At the PBE level, tetragonal Ga2NiMnSc [P4/nmm] shows a net moment of 0.0 μB/atom.
According to rev-vdW-DF2, AlB2N3 [P-6m2] has an energy of formation of -0.6 eV/atom.
According to PBEsol, AuIn2Sb2 [C2/c] has a density of states within about 0.2 eV of the Fermi level of 0.382 states/eV per atom.
According to r2SCAN, trigonal Zn2CdMgS4 [P3m1] (+1.5% biaxial strain in (0001), no Poisson relaxation) has a mean distance to the nearest neighbour of 2.396 Å, a shortest distance from Mg to its first shell of neighbours of 2.445 Å and a longest distance from Mg to its first shell of neighbours of 2.472 Å.
At the r2SCAN level, xenotime-type lutetium phosphate (remark: without LO-TO splitting) shows a top optical phonon of 1068 cm-1. Experimentally, it has a highest zone-centre phonon of 1069 cm⁻¹ (single crystal, polarized micro-Raman at room temperature).
According to PBE, tetragonal Ta2LaCeSe2 [P4mm] (at the lattice parameters of CeLaTa2Te2) has a net moment of 0.0 μB/atom.
According to PBEsol, tetragonal TiZrS4 [I-4m2] (+2% biaxial strain in (110), no Poisson relaxation) has an energy relative to the unstrained cell of 5.603 meV/atom and a mean in-plane stress, positive in tension of 2.232 GPa.
According to PBEsol, orthorhombic NbZrHf2O8 [Pmm2] (ε_biax = +1% in the (001) plane) has a longest distance from O to its first shell of neighbours of 2.592 Å and a strain normal to the (001) plane of -0.435 %.
According to LAK, hexagonal NbLiS2 [P-6m2] (ε_biax = -1% in the (0001) plane) has a density of states within about 0.4 eV of the Fermi level of 0.308 states/eV per atom.
According to LDA, hexagonal AlBN2 [P-6m2] has a mean electron mass of 0.72 m_e.
According to SCAN, tetragonal Al3PAs2 [I-4m2] has a calculated band gap of 1.8 eV.
At the PBEsol level, monoclinic PbSi5Ge6 [Cm] shows a calculated band gap of 0.0 eV.
At the PBE level, cubic BiTl2Na [Fm-3m] shows a calculated band gap of 0.0 eV.
At the r2SCAN level, orthorhombic NiPdCoMn [Pmmm] shows a net moment of 1.7 μB/atom.
At the PBEsol level, a two-dimensional structure of germanium phosphide shows an ionization energy of 5.6 eV.
At the GFN1-xTB (tight binding) level, Co3PtSi8 [Pmmm] shows a volume of 15 Å³/atom.
According to PBEsol, orthorhombic Ni3Rb2S4 [Fmmm] ([010] axis strained uniaxially by -2.25%) has a mean transverse strain of 0.840 %.
At the PBE level, rhombohedral tellurium trioxide [R-3c] ([0001]–[11-20] shear strain: +3.38%) shows a lowest optical phonon at the zone centre (negative if imaginary) of 171.7 cm⁻¹.
According to PBE, hexagonal W2Nb3Si3 [P6_3/mcm] has a density of states within about 0.4 eV of the Fermi level of 0.712 states/eV per atom.
According to revPBE, Ba2ZrTiO6 [P4/mmm] (+2% biaxial strain in the (001) plane) has a calculated smallest direct gap of 2.272 eV.
At the PET-OMAD-S (machine-learned potential) level, trigonal Ga3InB2N6 [P3m1] shows a volume of 10 Å³/atom.
At the LDA level, orthorhombic Sn2AsBr [Amm2] (P = 2 GPa) shows a calculated band gap of 0.0 eV.
At the HSE06@PBE level, tetragonal ZrHfCa2O6 [P4/mmm] (at the lattice parameters of Sr2HfZrO6) shows a calculated band gap of 5.2 eV.
At the HSE06@PBE level, trigonal aluminum antimonate [P3_121] shows a calculated band gap of 4.7 eV.